DFT results

compound	space group	case	theory	remark	result	experiment
Co2TaAl	Fm-3m	-	r2SCAN	-	maximum on-site magnetic moment 1.18 μ_B; saturation magnetisation μ_0M_s 0.45 T; absolute value of the spin polarization at E$_{F}$ 100 %; energetic preference for ferromagnetism over the lowest-lying alternative ordering 131 meV per magnetic atom	ordered moment = 0.75 μB (for Co), saturation moment per atom = 0.375 μB
NiPd$_{2}$Be$_{3}$	P$\bar{3}$m1	-	r2SCAN	-	formation enthalpy -0.50 eV per atom	-
Sb(TeO3)F	P21	-	r2SCAN+D4	-	formation enthalpy -1.52 eV per atom	-
CaTaN$_{2}$	R$\bar{3}$m	-	r2SCAN+rVV10	-	D$_{calc}$ 8.67 g cm⁻³; energy above the convex hull of competing phases -12 meV per atom; atomisation energy per atom 6.54 eV per atom; DOS at E$_{F}$ 0.30 per eV per atom	-
SrAuH	P$\bar{6}$m2	-	r2SCAN	-	magnetization M 0.00 Bohr magnetons per atom	-
NaScI$_{3}$	P$\bar{6}$c2	-	r2SCAN+rVV10	-	calculated E$_{gap}$ 0.00 eV	-
Nd2Ti3O9	C2/m	-	r2SCAN	-	formation enthalpy -3.53 eV per atom	-
PtI$_{2}$	Pnma	-	r2SCAN+rVV10, averaged at 300 K	-	average effective mass of holes 1.19 m_e	-
MgIn$_{2}$	I4$_{1}$/amd	wavelength: 633, thickness: 10	PBE	-	lowest principal plasma energy 7.26 eV; 633 nm reflectivity 91 %; plasmonic quality factor −ε$_{1}$/ε$_{2}$ at 633 nm 3.10; lightness in CIE L*a*b* colour space 96; red–green coordinate a* 0.00; CIELAB b* 0.00	-
Ca3Mg2Au2Te2	R-3m	-	r2SCAN+rVV10	-	magnetization M 0.00 Bohr magnetons per atom	-
alpha-PbO2-type TiO$_{2}$	-	temperature: 300	r2SCAN	-	maximum directional lattice thermal conductivity at 300 K from the Boltzmann transport equation with r2SCAN 9.11 W/mK; direction-averaged phonon thermal conductivity of the isotopically pure crystal at 300 K from the Boltzmann transport equation with r2SCAN 7.66 W/mK; four-phonon (4ph) share of scattering among the phonons responsible for heat transport at 300 K from the Peierls–Boltzmann equation in r2SCAN 6 %; mean free path above which phonons carry half of the heat at 300 K (Boltzmann transport, r²SCAN) 21.5 nm	-
calcite-type GaBO$_{3}$	-	-	r2SCAN	-	static relative permittivity 9.9	-
Sc$_{2}$TlC	R3m	-	linear response in PBEsol	-	electron-phonon mass enhancement parameter λ 0.44	-
KMgP	P4/nmm	carriers: electrons	PBEsol, with HSE06's band energies	-	relative contribution of acoustic phonons to the resistivity for conduction electrons, to the nearest 5 per cent 0.0 %; DOS effective mass m*$_{d}$ of electrons with HSE06 band energies 0.23 m_e	-
BaSrPt	Pnma	no spin	r2SCAN	-	D$_{calc}$ 6.11 g cm⁻³; atomisation energy per atom 3.86 eV per atom; DOS at E$_{F}$ 0.528 per eV per atom	-
LiNbN$_{2}$	Pnma	-	r2SCAN	-	calculated E$_{gap}$ 1.46 eV	-
cubic HgF$_{2}$	-	-	DD-r2SCANH with spin-orbit coupling	-	bandgap difference (lowest direct − fundamental, DD-r2SCANH) 0.00 eV	-
RbLi2AcF6	P4/mmm	-	r2SCAN, of the electrons alone, at long wavelengths	-	RI 1.548; birefringence Δn 0.036	-
LaYO$_{2}$I$_{2}$	P4mm	-	r2SCAN+rVV10	-	formation enthalpy -3.05 eV per atom	-
Ca3Pd7B2	R-3m	-	r2SCAN	-	formation enthalpy -0.66 eV per atom	-
antifluorite Rb$_{2}$S	Fm$\bar{3}$m	-	r2SCAN+rVV10	-	formation enthalpy -1.23 eV per atom	formation enthalpy = -361 kJ/mol (298 K)
Pr$_{2}$Ta$_{2}$O$_{7}$Cl$_{2}$	C2/m	-	r2SCAN	4f levels left out	calculated direct gap E$_{g}$^dir 3.73 eV	-
monoclinic NaSbS$_{2}$	C2/c	-	r2SCAN	-	D$_{calc}$ 3.56 g cm⁻³; energy above the convex hull of competing phases -58 meV per atom; atomisation energy per atom 3.19 eV per atom	NaSbS2 (β, NaCl type, high-temperature modification, Fm-3m): density = 3.6 g/cm³ (X-ray density)
Sr$_{2}$Y$_{5}$As$_{5}$	R$\bar{3}$m	-	r2SCAN+rVV10	-	magnetization M 0.00 Bohr magnetons per atom	-